Computed values

Calculations on Pd(Ir) (site 4 of 4) in intermetallic VIr8Ni2 [P-1] (1/24 substitution) with GGA-PBEsol yield a N(E) within ~0.4 eV of EF of 0.991 states/eV per atom.
Calculations on intermetallic Au5Cu2 [C2/c] with EAM (force field) yield a minimum optical phonon frequency ω_min at the Γ point (imaginary modes negative) of 42.21 cm⁻¹.
With HSE06, we obtain for a (001) slab of lanthanum nickel germanide LaNiGe2 [Cmcm] (thickness t = 8.4 Å) (remark: doubtful: it includes the strain energy of another functional's geometry) a surface energy of 1.16 J/m².
With r²SCAN, we obtain for intermetallic MgZn2Al2(100) [I4/mmm] (thickness t = 7.7 Å) (remark: doubtful) a N(E) within ~0.2 eV of EF of 0.369 states/eV per atom.
With MS0, we obtain for a neutral O interstitial in Ti2VO5 [C2/c] (32-atom cell, from the pure elements) (remark: doubtful: it includes the strain energy of another functional's geometry) a ΔEf of -0.86 eV.
Calculations on Zr4GaGeC2 [P-6m2] with BEEF-vdW yield a N(E) within ~0.4 eV of EF of 0.348 states/eV per atom.
With GGA-PBEsol, we obtain for Sr(Ca) in a sheet of calcium hydride iodide (25% Sr-doped) a calculated maximum gap around the Fermi energy of 3.789 eV and a calculated electronic gap between occupied and empty levels of 3.789 eV.
Calculations on BaSbAs [P21/m] with HSE06 (remark: doubtful: it includes the strain energy of another functional's geometry) yield a formation enthalpy of -0.88 eV/atom.
With SOGGA11, we obtain for the titanium tantalum germanide TiTaGe [I4/mmm] a N(E) within ~0.4 eV of EF of 0.676 states/eV per atom.
With r2SCAN+D3(BJ), we obtain for ordered Ba2As0.5P0.5(101) [P4/mmm] (thickness t = 8.8 Å) (remark: doubtful: the gap is so narrow that the bands may be crossed or inverted) a calculated minimum vertical band gap of 0.285 eV.
With optB86b-vdW, we obtain for the cesium vanadium nitride CsVN2 [Fd-3m] a conduction-band effective mass of 0.21 mₑ.
With r²SCAN, we obtain for intermetallic NiCu3Al3 [R3m] a formation enthalpy of -0.18 eV/atom.
With HSE06, we obtain for the (110) surface of Ti3MoGa2 [P4/mmm] (9.0 Å film) a calculated band gap of 0.00 eV.
With HSE06, we obtain for neutral Hg(i) in ordered Cd0.75Hg0.25Se [Pmc21] (32-atom host supercell) a largest host-atom relaxation distance of 0.205 Å.
With TM, we obtain for ThAsS [P4/nmm] (remark: doubtful: it includes the strain energy of another functional's geometry) a formation enthalpy of -1.68 eV/atom.
Calculations on CoVS3 [P21/m] with HSE06 yield a N(E) within ~0.4 eV of EF of 0.233 states/eV per atom.
With r²SCAN, we obtain for the silver radium rhenium oxide AgRa2ReO6 [Fm-3m] a unit-cell parameter a of 8.554 Å, a crystallographic density Dx of 8.937 g/cm3, an average distance from each atom to its closest neighbor of 2.169 Å and an average distance from O to the nearest atom of 1.890 Å.
Calculations on the (110) surface of Ti2Ag5 [I4/mmm] (10.2 Å film) with HSE06 yield a vacuum work function of 3.84 eV.
With LDA, we obtain for intermetallic Ti2WCo3Al3 [Amm2] a N(E) within ~0.4 eV of EF of 0.735 states/eV per atom.
With r²SCAN, we obtain for Hf(Ru) in tetragonal perovskite SRO [I4/mcm] (1/8 substitution) a unit-cell parameter a of 5.554 Å, a unit cell dimension c of 7.989 Å, an average bond length at the dopant site (6 nearest neighbors) of 2.036 Å and a change in average atomic volume of 1.561 %.
Calculations on neutral V(In) in cesium rubidium indium iodide Cs2RbInI4 [P2/m] (32-atom cell, chemical potentials of the pure elements) with r²SCAN yield a ΔEf of 1.32 eV.
Calculations on indium antimonide-I with MACE-MPA-0 (machine-learned potential) yield a volume of 36.1 Å³/atom. Experiment gives it a volume of 34.12 Å³/atom (diffraction).
With TM, we obtain for Si(C) (site 3 of 3) in hafnium titanium carbide Hf4Ti4C5 [R3m] (1/10 substitution) (remark: doubtful: it includes the strain energy of another functional's geometry) a ΔE_sub of 2.06 eV.
With PBEsol+D3(BJ), we obtain for Ag2CdSnS3Se [Cm] (remark: doubtful: it includes the strain energy of another functional's geometry) a formation enthalpy of -0.32 eV/atom.